1. defect chalcopyrite ZnIn2Se4, -2% biaxial strain parallel to (001): DFT (PBEsol) theoretical lowest direct bandgap 0.866 eV [experiment: unstrained ZnIn2Se4 (thiogallate, I-4): smallest direct gap 1.82 eV (300 K, optical)]
2. Ta3WC4 (C2/c, monoclinic), +1.6% [100] uniaxial strain: DFT-LDA cell parameter a 10.94 Å, b 6.219 Å, c 5.364 Å, density 14.97 g cm⁻³, nearest-neighbor distance averaged over all atoms 2.187 Å, minimum distance from Ta to its nearest neighbors 2.185 Å
3. Ru2PS2Br (P2_1, monoclinic): PET-MAD-S 1.6 (machine-learned potential) bulk modulus B_0 146 GPa
4. WMoSe2Te2 (P3m1, trigonal), biaxially strained by +2% in the (0001) plane, cell otherwise fixed: MS2 orientationally averaged effective hole mass (harmonic average) 0.974 mₑ
5. hexagonal CdTe: DFT (PBE) V/N 36 Å³/atom [experiment: CdTe (F-43m): volume 34.01 Å³/atom (diffraction)]
6. In7AlAs8 (Pmm2), +4.5% biaxial strain in the (001) plane: WC strain energy per atom 23.34 meV/atom, mean in-plane normal stress in the tension-positive convention 2.885 GPa
7. CsInNb2O7 (P4/mmm, tetragonal): r2SCAN meta-GGA electron effective mass m* 0.74 mₑ
8. LuWAs3 (R-3c, rhombohedral): PET-OMAD-S (machine-learned potential) V/N 20 Å³/atom
9. HfNbCr2Mo4 (P4/mmm, tetragonal): DFT (PBEsol) V/N 15 Å³/atom
10. Heusler LaAu2In (Fm-3m, cubic): r²SCAN+rVV10 (remark: doubtful: it includes the strain energy of another functional's geometry) formation energy from the elements -0.8 eV per atom
11. rock-salt YSe (Fm-3m), -3% biaxial strain in the (001) plane: DFT (PBE) V/N 23 Å³/atom [experiment: unstrained YSe (Fm-3m): volume 23.76 Å³/atom (diffraction)]
12. TiCl2 (P-3m1, trigonal): optB88-vdW (remark: doubtful) maximum local spin moment 0.165 μB
13. Y2LuScO6 (P3m1): DFT (PBE) electron effective mass m* 1.40 mₑ
14. PbSiGe2 (P3m1, trigonal), -0.75% [0001] uniaxial strain: r²SCAN+rVV10 density of states N(E) averaged over approximately E_F ± 0.2 eV 0.097 states/eV per atom
15. HfVO4 (P-42_1m, tetragonal), +1% biaxial strain parallel to (001): MACE-MPA-0 (machine-learned potential) V/N 12 Å³/atom
16. BaSrTi2O6 (Pm, monoclinic), -1.2% biaxial strain parallel to (001): DFT (PBE) electron effective mass m* 0.74 mₑ
17. RbAgI2 (P-3m1, trigonal): DFT (PBEsol) theoretical band gap 2.1 eV
18. Hg4SnSe5 (I4/mmm): PET-OMat-S (machine-learned potential) shear modulus (VRH average) 18.27 GPa, Hill-averaged Young's modulus 48.94 GPa, C11 76.03 GPa, C12 39.96 GPa, C13 39.12 GPa, C33 69.12 GPa
19. Mn6AlBSb (P-6, hexagonal): DFT (PBE) formation energy from the elements 0.0 eV per atom
20. IrAl3 (R-3m, rhombohedral), -2.4% [1-100] uniaxial strain: DFT (PBEsol) (remark: doubtful) Fermi velocity averaged over the Fermi surface 6.444 10⁵ m/s
21. Pb2HfTiO6 (I4/m), -1.5% biaxial strain in the (001) plane: DFT (PBE) strain component in the direction normal to (001) 1.256 %
22. AlN (P-6m2, hexagonal): RPBE (remark: doubtful: the gap is so narrow that the bands may be crossed or inverted) theoretical lowest direct bandgap 1.493 eV [experiment: AlN (F-43m): smallest direct gap 5.93 eV (film, spectroscopic ellipsometry)]
23. Cs2ReCl6 (Fm-3m): MACE-MPA-0 (machine-learned potential) v_L (polycrystal) 2.092 km s⁻¹, transverse wave speed c_T in a polycrystalline solid 1.197 km s⁻¹, θ_D from the mean sound velocity 122.8 K
24. NbSn2S3Se3 (P3m1), -1.5% biaxial strain in the (0001) plane: DFT-LDA theoretical band gap 0.0 eV
25. PtNiGeSi (Pm, monoclinic), +1% biaxial strain parallel to (010): PET-OMat-S (machine-learned potential) V/N 15 Å³/atom
26. ordered PbS0.5Se0.5, 2D sheet: vdW-DF-cx theoretical band gap 1.3 eV
27. InGaO3 (R-3, rhombohedral): DFT (PBEsol) V/N 11 Å³/atom [experiment: InGaO3 (P63/mmc): volume 11.42 Å³/atom (diffraction)]
28. 2H-WSSe (P63mc), +2% biaxial strain in the (0001) plane: GW (G₀W₀@LDA) theoretical band gap 1.2 eV [experiment: WSSe (P3m1): optical gap 1.89 eV (film, 1 layer, 4 K, reflectance contrast and photoluminescence)]
29. In2GaAlS6 (P-6m2, hexagonal), pressure: 1 GPa: GLLB-SC electron effective mass m* 0.19 mₑ
30. W3Ni2Al4 (C222, orthorhombic), pressure: 5 GPa: DFT (PBEsol) density of states N(E) averaged over approximately E_F ± 0.2 eV 0.717 states/eV per atom
31. LiGaMo2O8 (P-1), -3.6% biaxial strain in the (010) plane, other dimensions held: DFT (PBEsol) (remark: doubtful: two programs disagree under PBEsol) orientationally averaged effective hole mass (harmonic average) 4.466 mₑ
32. SnSi4C5 (I-4m2): r2SCAN meta-GGA transverse wave speed c_T in a polycrystalline solid 6.268 km s⁻¹, θ_D from the mean sound velocity 915.1 K